Simulation summary

## alpha-quartz SiO2
GGA-PBEsol results
cell parameter a: 4.958 Å
c-axis lattice parameter: 5.453 Å
ρ_calc: 2.578 g/cm^3
average nearest-neighbor distance: 1.621 Å
lab value: a = 4.9, c = 5.39 Å (α quartz, 298 K), density = 2.7 g/cm³ (quartz, 298 K)

## rhombohedral CaMgTi2O6 (R3)
SOGGA results
mean atomic volume: 10.9 Å³/atom

## tetragonal LiCuInAlTe4 (I-4), uniaxially strained by +3% along [110]
r²SCAN results
ε(0): 10.0

## tetragonal Ir2PdGe3 (P4/mmm)
r²SCAN results
ρ_calc: 13.21 g/cm^3
average nearest-neighbor distance: 2.680 Å
cell parameter a: 2.937 Å
c-axis lattice parameter: 10.33 Å
avg. 1NN shell distance (Ge site): 2.808 Å

## cubic NaMoTl2F6 (Fm-3m), +2% biaxial strain parallel to (111)
PBEsol+DMFT results
theoretical energy band gap: 3.31 eV

## rhombohedral Ga6ScAlO12 (R-3)
GFN1-xTB (tight binding) results
stiffness matrix element C44: 61.37 GPa
frequency of the highest optical mode at Γ in the computed cell: 604.6 cm^-1
excess enthalpy over a mechanical mixture of R-3 Ga3ScO6 and R-3 Ga3AlO6: 14.59 meV/atom
VRH Poisson's ratio: 0.398
polycrystalline P-wave velocity: 5.600 km s⁻¹
transverse wave speed cT in a polycrystalline solid: 2.304 km s⁻¹

## orthorhombic AgCu2PS4 (Pmn21), (001) biaxial strain, ε∥ = +1.6%, ε⊥ = 0
GGA-PBEsol results
lowest optical phonon frequency at Γ (imaginary shown as negative): 40.13 cm^-1

## tetragonal Hf4CuGa (I422)
MACE-MPA-0 (machine-learned potential) results
remark: without LO-TO splitting
highest Γ-point phonon frequency: 178 cm^-1

## tetragonal ZrAgGa2 (P4/mmm), (001) biaxial strain, ε∥ = +3%, ε⊥ = 0
GGA-PBEsol results
lowest optical phonon frequency at Γ (imaginary shown as negative): 85.99 cm^-1

## orthorhombic NbMo5 (Cmmm)
PET-OMAD-S (machine-learned potential) results
formation energy: -0.05 eV per atom

## hexagonal Eu2PdCuP2 (P-6m2)
HSE06 results
mean atomic volume: 20.8 Å³/atom

## InGa2AlO6 (R-3), +1.5% biaxial strain in the (0001) plane, other dimensions held
GGA-PBEsol results
strain energy per atom: 7.510 meV/atom
average in-plane stress (σxx + σyy)/2 (tensile > 0): 7.352 GPa

## tetragonal Zn2BC2 (I4/mmm)
HSE06 results
mean atomic volume: 10.7 Å³/atom

## Zn2PN3 (Cmc21), -2% uniaxial strain along [100]
DD-RSH-CAM results
theoretical energy band gap: 4.93 eV
lab value: unstrained Zn2PN3 (Cmc21): band gap = 4.2 eV (powder, N K-edge X-ray emission and absorption spectroscopy)

## AgMn2TlTe4 (I-42m)
mBJ results
total magnetic moment per atom: 0.00 μB/atom

## orthorhombic ordered Ba0.5Sr0.5PdGaSn2 (Amm2)
rMS-RPBEl results
electronic density of states near the Fermi level (within about 0.2 eV): 0.358 states/eV per atom

## rhombohedral Pb4CdSTe4 (R-3m), +0.8% biaxial strain parallel to (0001)
PET-OMAD-S (machine-learned potential) results
mean atomic volume: 30.6 Å³/atom

## tetragonal Ru3InSiGe (I4/mmm)
GGA-PBEsol results
formation energy: -0.33 eV per atom

## trigonal ordered KSe0.75S0.25 (P3m1)
GGA-PBEsol results
mh* (harmonic average over directions): 0.835 m_0
Hill-averaged shear modulus GH: 9.36 GPa
polycrystalline Young's modulus (Hill): 23.60 GPa
stiffness matrix element C11: 35.74 GPa
stiffness matrix element C12: 17.94 GPa

## trigonal K3HCl2 (P-3m1), uniaxially strained by +1.5% along [11-20]
M05 results
theoretical energy band gap: 5.57 eV

## MnZn5 (Cmmm)
HSE06 results
theoretical energy band gap: 0.00 eV

## trigonal Hg3SSe2 (P3m1), -2.4% strain along [11-20], no Poisson relaxation
PBE0 results
remark: doubtful: the k-mesh, or the interpolation on it, may be too coarse
theoretical lowest direct bandgap: 0.546 eV

## tetragonal SrTiNiAs2 (I-4m2)
GGA-PBEsol results
remark: without LO-TO splitting
highest Γ-point phonon frequency: 321 cm^-1

## orthorhombic Sr2GeO4 (Fddd)
AM05 results
mean atomic volume: 16.1 Å³/atom